DFT results

platinum tin molybdenum selenide (PtSnMoSe6) (space group P3m1) / MACE-MPA-0 (machine-learned potential) (remark: doubtful: it includes the strain energy of another functional's geometry) / formation energy -0.31 eV/atom
SbAs3Se2Te4 (space group Pm) / BEEF-vdW / formation energy -0.07 eV/atom
La4Y2Si3Se3 (space group C2/m) / optB88-vdW (remark: doubtful: it includes the strain energy of another functional's geometry) / formation energy -1.38 eV/atom
CsZnAs3O6 (space group R3) / MACE-MPA-0 (machine-learned potential) / formation energy -1.45 eV/atom
barium antimonide (BaSb3) (space group P2_1/c) / rMS-RPBEl (remark: doubtful: it includes the strain energy of another functional's geometry) / formation energy -0.49 eV/atom
strontium calcium selenide (SrCaSe4) (space group P4/nbm) / revTPSS / formation energy -1.44 eV/atom
MnAu3 intermetallic (space group I4/mmm) / optB86b-vdW (remark: not the ground state; doubtful: it includes the strain energy of another functional's geometry) / formation energy 0.00 eV/atom
tantalum gallium carbide (Ta2GaC) (space group R-3m) / RPA@r²SCAN / formation energy -0.50 eV/atom
sodium gold selenide (NaAuSe) (space group Cmcm) / r2SCAN / formation energy -0.73 eV/atom
Ag2CdSnSe2Te2 (space group Aem2) / PBEsol / formation energy -0.16 eV/atom
C7H5Bi (space group Pc) / rVV10 / formation energy 0.30 eV/atom
AgSnCl3 (space group P1) / PBEsol / formation energy -0.77 eV/atom
indium aluminum antimonide (InAl4Sb5) (space group Imm2) / PET-OMat-S (machine-learned potential) / formation energy -0.13 eV/atom
YC (space group Cmcm) / SOGGA11 / formation energy -0.16 eV/atom
calcium cobalt aluminum oxide (Ca2CoAlO6) (space group C2/m) / vdW-DF2 (remark: doubtful: it includes the strain energy of another functional's geometry) / formation energy -2.56 eV/atom
CsCrS2O8 (space group P-3) / r2SCAN / formation energy -1.90 eV/atom
Fe2Cu4Al5In3 (space group C2) / r2SCAN (remark: doubtful: it includes the strain energy of another functional's geometry) / formation energy -0.03 eV/atom
Ta6V2Pt intermetallic (space group Immm) / PET-OMAD-S (machine-learned potential) / formation energy -0.16 eV/atom
rubidium mercury titanium sulfide (Rb2Hg3Ti2S8) (space group P-1) / PBEsol / formation energy -0.87 eV/atom
Zr3SSe3Te2 (space group Cm) / rev-vdW-DF2 / formation energy -1.26 eV/atom
Sc2Hf2Pd9Pt3 intermetallic (space group I4/mmm) / WC (remark: doubtful: it includes the strain energy of another functional's geometry) / formation energy -0.97 eV/atom
Mg4SeSTe2 (space group P1) / LDA (remark: doubtful: it includes the strain energy of another functional's geometry) / formation energy -1.08 eV/atom
Ba2OSe (space group P4/nmm) / PBEsol / formation energy -2.25 eV/atom
Ta2Mn3Co (space group R-3m) / RPA@r²SCAN / formation energy -0.22 eV/atom
WPbS2Se2 (space group P3m1) / r²SCAN+rVV10 / formation energy -0.16 eV/atom
barium lanthanum aluminum sulfide (BaLaAlS4) (space group P2_1/m) / r2SCAN / formation energy -2.14 eV/atom
barium cobalt copper nitride (Ba2CoCuN2) (space group Pmmm) / AM05 (remark: doubtful: it includes the strain energy of another functional's geometry) / formation energy -0.41 eV/atom
PuIn3 (space group Pm-3m) / r2SCAN / formation energy -0.43 eV/atom
iridium germanide (IrGe) (space group P6_3/mmc) / LDA / formation energy -0.27 eV/atom [measured: IrGe (Pnma): formation enthalpy -66.21 kJ/mol (direct synthesis calorimetry)]
yttrium indium aluminum oxide (YInAl2O6) (space group Cm) / PBEsol / formation energy -2.71 eV/atom
PbAl2ZrO6 (space group Amm2) / SevenNet-l3i5 (machine-learned potential) / formation energy -2.62 eV/atom
Ga3Sn5 (space group Pmmm) / MS-PBEl (remark: doubtful: it includes the strain energy of another functional's geometry) / formation energy 0.04 eV/atom